Q: What does vdW-DF3-opt2 give for cubic spinel Zn$_{2}$GeO$_{4}$?
A: The average volume per atom is 10.5 Å³ per atom.
When Zn2GeO4 (R-3) is measured, the volume is 13.41 Å³/atom (diffraction).

Task: estimate the DFT-r2SCAN result for cubic Cs$_{4}$AuCl$_{3}$ (space group Pm$\bar{3}$m).
Answer: electron effective mass m* 0.69 m_e

Q: What does DFT-r2SCAN give for trigonal Cu$_{2}$HfP$_{2}$ (space group P$\bar{3}$m1) (P = 4 GPa)?
A: The average volume per atom is 14.8 Å³ per atom.

Task: estimate the DFT-PBEsol result for cubic HfAuZn$_{2}$ (space group F$\bar{4}$3m).
Answer: lowest zone-centre optic mode frequency (negative when imaginary) 117.7 1/cm

Q: What does DFT-r2SCAN give for orthorhombic ordered CsNa$_{0.5}$Li$_{0.5}$Te$_{0.25}$Se$_{0.75}$ (space group Fmm2)?
A: The formation energy from the elements is -1.30 eV/atom.

Task: estimate the DFT-PBEsol result for trigonal SrBi$_{2}$O$_{6}$ (space group P$\bar{3}$1m) ((10$\bar{1}$0) biaxial strain, ε = +4.5%).
Answer: average volume per atom 16.8 Å³ per atom
Experiment gives unstrained SrBi2O6 (P-31m) a volume of 15.77 Å³/atom (diffraction).

Q: What does DFT-PBEsol give for tetragonal Ba$_{2}$CoAuN (space group P4/mmm) (P = 4.5 GPa)?
A: The lowest zone-centre optic mode frequency (negative when imaginary) is 17.78 1/cm.

Task: estimate the HSE06+BSE result for hexagonal AgAlO$_{2}$ (space group P6$_{3}$/mmc).
Answer: refractive index at 589 nm including excitonic effects 2.468